{"compound": "AlCl3", "space_group": "#12", "system": "(001) biaxial strain, ε = -0.75%", "method": "PBE+D3(BJ)", "remark": "without LO-TO splitting", "highest optical phonon frequency at Γ [cm^-1]": 447}
{"compound": "ordered In0.5Ga0.5Se", "system": "sheet", "method": "MACE-MPA-0+D3(BJ) (machine-learned potential)", "remark": "without LO-TO splitting", "highest optical phonon frequency at Γ [cm^-1]": 257}
{"compound": "zinc-blende SiGe", "space_group": "F-43m", "system": "at 1 GPa", "method": "PBEsol", "remark": "without LO-TO splitting", "highest optical phonon frequency at Γ [cm^-1]": 414, "lab value": "Si0.5Ge0.5 (diamond-type random alloy, Fd-3m): highest zone-centre phonon = 490 cm⁻¹ (film, 300 K, Raman scattering)"}
{"compound": "Cs2AgBiF6", "space_group": "#225", "method": "MACE-MPA-0 (machine-learned potential)", "remark": "without LO-TO splitting", "highest optical phonon frequency at Γ [cm^-1]": 422}